Calculated properties

Within r²SCAN+rVV10, Ga2BiSb (I-42d, tetragonal) is found to have an enthalpy of formation of -0.10 eV/atom. ErB2C2 (P4/mbm, tetragonal) was studied in r2SCAN, where its shear modulus equals 135 GPa and its E equals 328 GPa. Within r2SCAN, the (31-1) facet of Hf4N3 (C2/m, monoclinic) is found to have a work function φ of 2.83 eV. Within r²SCAN+rVV10, the (210) facet of half-Heusler ZrCoBi (nonmagnetic calculation) (remark: may be polar) is found to have a specific surface energy of 2.03 J/m2. Within r2SCAN, In7Te10 (R32) is found to have an optical dielectric constant calculated with r2SCAN of 7.86. In experiments on Y2O2(O2) (P21/c), the volume is 17.16 Å³/atom (diffraction). Within r2SCAN, Y2O2(O2) (C2/m, monoclinic) is found to have an atomic volume of 12.9 Å³ per atom. Within r2SCAN, the (01-12) facet of Mn5Fe (P-3m1, trigonal) is found to have a specific surface energy of 2.00 J/m2. Within r2SCAN, the (31-1) facet of Zr2Nb2C3 (C2/m, monoclinic) is found to have a r²SCAN adsorption energy E_ads of molecularly adsorbed H2O of -0.77 eV.